- In3PAs2 (Cmc21, no. 36): PET-MAD-S 1.6 (machine-learned potential) formation enthalpy -0.37 eV per atom
- FeTaP2Cl2 (P-6m2, no. 187): PBE+D3(BJ) density of states within about 0.2 eV of the Fermi energy 0.445 states/eV per atom, spin polarization P close to the Fermi level 15.11 %, largest local magnetic moment (spin contribution) 0.662 Bohr magnetons
- hcp Ru (P63/mmc): r2SCAN+rVV10 (remark: doubtful) total DOS at the Fermi energy 0.762 states/eV per atom
- HfV4C3 (P63/mmc, no. 194), -1% [0001] uniaxial strain: r2SCAN density of states within about 0.4 eV of the Fermi energy 0.671 states/eV per atom, energy relative to the unstrained structure 1.365 meV/atom, stress along the uniaxial loading direction (positive for tension) -3.559 GPa
- Hf2Zr5N7 (C2/m, no. 12): PBE formation enthalpy -1.96 eV per atom
- bcc Nb: PBE volume per atom 18.1 Å³ per atom [measured: volume = 17.98 Å³/atom (diffraction)]
- orthorhombic W2C, -0.8% [001] uniaxial strain: PET-OMat-S (machine-learned potential) energy relative to the unstrained structure 0.800 meV/atom, stress along the uniaxial loading direction (positive for tension) -2.632 GPa
- SrPbO2 (P4/mmm, no. 123): MACE-MPA-0 (machine-learned potential) elastic stiffness constant C44 36.61 GPa, Poisson's ratio (Hill) 0.295, longitudinal sound velocity vl (polycrystalline) 4.285 km/s, transverse wave speed cT in a polycrystalline solid 2.310 km/s, Debye temperature derived from elastic moduli 292.7 K
- PbHgTe2 (R3m), +1.2% biaxial strain in the (0001) plane: r2SCAN+D3(BJ) volume per atom 38.7 Å³ per atom
- AlAs (Pa-3, no. 205): PBEsol (remark: without LO-TO splitting) top zone-centre optical mode 345 1/cm [measured: AlAs (zinc blende, F-43m): highest zone-centre phonon = 363 cm⁻¹ (Raman)]
- Pb2SnTiO6 (P4/mmm, no. 123): MACE-MPA-0 (machine-learned potential) formation enthalpy -1.97 eV per atom
- TiSTe, 2D form, ΔL/L0 = +1.5% along the in-plane direction orthogonal to a shortest lattice vector, other dimensions clamped: rSCAN vacuum work function 5.18 eV